Calculated properties

DFT-r2SCAN run on cubic C [Fd-3m, no. 227], biaxially strained by -1% in the (001) plane finished: static dielectric constant ε0 = 6; vs measured: unstrained C (Fd-3m): static permittivity 5.7 (roughly)
vdW-DF2 run on Ga5AlP5As [Cm], +1% biaxial strain in the (001) plane finished: hole effective mass (harmonic mean over directions) = 0.236 mₑ
PET-OMAD-S (machine-learned potential) run on Cs2TiBrI5 [I4mm] finished: lowest optical phonon frequency at Γ (imaginary shown as negative) = 17.91 cm⁻¹
PET-OMat-S (machine-learned potential) run on cubic GeNi4O8Ti [F-43m, no. 216], biaxially strained by +1.5% in the (111) plane finished: cell volume per atom = 11 Å³ per atom